{"compound": "Zr6GaC4", "space_group": "Cmcm", "method": "r2SCAN meta-GGA", "bulk modulus B0 [GPa]": 175}
{"compound": "monoclinic BaNdInO4", "space_group": "P21/c", "method": "a learned potential, on slabs that it relaxed and DFT didn't", "area-weighted surface energy of the Wulff shape (MLIP-relaxed slabs, no DFT relaxation) [J m-2]": 1.18, "surface area share of the dominant form in the equilibrium morphology (slabs relaxed by ML potential, not DFT) [%]": 21, "flatness of the Wulff construction from slabs optimized with a machine-learned interatomic potential and not with DFT": 1.02, "equilibrium morphology elongation (slabs optimised with an ML potential, not with DFT)": 1.007, "sphericity of the equilibrium crystal shape from slabs relaxed with a machine-learning potential rather than DFT": 0.95}
{"compound": "tetragonal Cu2InAlTe4", "space_group": "I-4", "method": "r2SCAN meta-GGA", "cell volume per atom [Å³/atom]": 29}
{"compound": "BiMg2O4", "space_group": "Fd-3m", "system": "(311) surface", "method": "r2SCAN meta-GGA", "valence band maximum below the vacuum level [eV]": 4.7}
{"compound": "hexagonal Pd2Ge", "space_group": "P-62m", "system": "(11-21) surface", "method": "r2SCAN meta-GGA", "meta-GGA (r2SCAN) adsorption energy for *H [eV]": -0.52, "meta-GGA (r2SCAN) adsorption energy for *S [eV]": -1.077, "r2SCAN-calculated ΔΔE_ads(H − S) [eV]": 0.55}
{"compound": "tetragonal Nb3Si", "space_group": "I-4", "system": "(110)-oriented surface", "method": "r2SCAN meta-GGA", "meta-GGA (r2SCAN) adsorption energy for *O [eV]": -2.374}
{"compound": "LaTa7O19", "space_group": "P-6c2", "method": "r2SCAN meta-GGA", "shear modulus G [GPa]": 36, "tensile modulus [GPa]": 103}
{"compound": "spinel zinc indate", "method": "HSE06 hybrid DFT", "ΔHf [eV atom⁻¹]": -1.6}
{"compound": "hexagonal Zr5SiSb3", "space_group": "P63/mcm", "method": "r2SCAN meta-GGA", "ρ_calc [g/cc]": 7.47, "energy above the convex hull of competing phases [meV/atom]": -19, "cohesion energy [eV atom⁻¹]": 5.42, "electronic density of states at the Fermi level N(EF) [per eV per atom]": 0.42}
{"compound": "rhombohedral Y6WO12", "space_group": "R-3", "system": "element: O", "method": "r2SCAN, initial state alone", "average oxygen 1s XPS binding energy (initial-state estimate) [eV]": 526.18, "span of 1s core-level energies over all oxygen sites without final-state effects [eV]": 1.00}
{"compound": "monoclinic Zr2ON2", "space_group": "C2/m", "method": "r2SCAN meta-GGA", "r2SCAN high-frequency relative permittivity": 7.59}
{"compound": "tetragonal CaFeSi", "space_group": "P4/nmm", "method": "r2SCAN meta-GGA", "ΔHf [eV atom⁻¹]": -0.4}
{"compound": "orthorhombic PbGaO(BO3)", "space_group": "Pnma", "system": "(101)-oriented surface", "method": "r2SCAN meta-GGA", "valence band maximum below the vacuum level [eV]": 5.4}
{"compound": "orthorhombic Pd5GaAl2", "space_group": "Cmmm", "system": "(130)-oriented surface", "method": "r2SCAN meta-GGA", "work function φ [eV]": 4.3}
{"compound": "rock salt hafnium mononitride", "space_group": "Fm-3m", "expt.": "volume 11.53 Å³/atom (diffraction)", "method": "DFT-LDA", "cell volume per atom [Å³/atom]": 11}
{"compound": "bixbyite-type thallic oxide", "system": "nonmagnetic calculation", "expt.": "Tl2O3 (Ia-3): volume 14.62 Å³/atom (diffraction)", "method": "r2SCAN meta-GGA", "cell volume per atom [Å³/atom]": 15}
{"compound": "Tb(SeO3)F", "space_group": "P21/m", "system": "(100) surface", "method": "r2SCAN meta-GGA", "remark": "about 0.5 eV more on a face of like energy; 4f levels left out", "EA (semi-local DFT) [eV]": 2.89, "depth of the valence band maximum below the vacuum level in semilocal DFT [eV]": 7.47}
{"compound": "orthorhombic Ca5Ir", "space_group": "Pnma", "method": "r2SCAN meta-GGA", "magnetic moment per atom [μ_B/atom]": 0.0}
{"compound": "Heusler Co2TiGe", "system": "(110)-oriented surface", "method": "r2SCAN meta-GGA", "meta-GGA (r2SCAN) adsorption energy for *H [eV]": -0.97, "meta-GGA (r2SCAN) adsorption energy for *O [eV]": -1.96, "r2SCAN-calculated ΔΔE_ads(H − O) [eV]": 1.00}
{"compound": "cubic LaY3O6", "space_group": "Ia-3", "method": "HSE06 hybrid DFT", "static dielectric constant κ": 15}
{"compound": "monoclinic Hf2FeSi2", "space_group": "C2/m", "method": "r2SCAN+rVV10", "ΔHf [eV atom⁻¹]": -0.8}
{"compound": "Sc2GeTe", "space_group": "R-3m", "method": "r2SCAN+rVV10", "bulk modulus B0 [GPa]": 74}
{"compound": "rhombohedral Bi2Sb2S3", "space_group": "R-3m", "system": "(0001)-oriented surface", "method": "r2SCAN+rVV10", "specific surface energy [J m-2]": 0.2}
{"compound": "triclinic Ti4Ta2Nb5", "space_group": "P-1", "system": "(023)-oriented surface", "method": "r2SCAN meta-GGA", "specific surface energy [J m-2]": 2.1}
{"compound": "CuPd5Se8", "space_group": "C2/m", "system": "slab: large", "method": "RPBE", "remark": "+4.16 eV on another face", "RPBE Ead(OOH) [eV]": 4.42}
{"compound": "Sc3NiC4", "space_group": "Immm", "method": "r2SCAN meta-GGA", "specific surface energy of the easiest face in its most favourable termination [J m-2]": 1.57, "work function ϕ of the energetically favoured termination of the easiest-to-form crystal face [eV]": 3.38}
{"compound": "cubic MgPdSn", "space_group": "F-43m", "method": "r2SCAN meta-GGA", "cell volume per atom [Å³/atom]": 21}
{"compound": "rhombohedral Ta6W", "space_group": "R-3", "method": "r2SCAN+rVV10", "ρ_calc [g/cc]": 17.19, "energy above the convex hull of competing phases [meV/atom]": 18, "cohesion energy [eV atom⁻¹]": 8.37, "electronic density of states at the Fermi level N(EF) [per eV per atom]": 1.02}
{"compound": "orthorhombic Ho2Ni2Pb", "space_group": "Cmmm", "system": "(010)-oriented surface", "method": "the study of adsorption in the RPA (on RPBE's orbitals and structures)", "RPA energy of atop CO relative to its most stable non-atop site [eV]": 0.32}
{"compound": "Sc2Te", "space_group": "C2/m", "method": "r2SCAN+rVV10", "ΔHf [eV atom⁻¹]": -0.9}
{"compound": "orthorhombic BiInS2", "space_group": "Cmcm", "method": "r2SCAN+rVV10", "cell volume per atom [Å³/atom]": 25}
{"compound": "tetragonal HfTaN", "space_group": "P4/nmm", "system": "Cl interstitial defect", "method": "r2SCAN meta-GGA", "remark": "with the framework broken", "binding energy Eb of one inserted Cl atom [eV]": -1.58}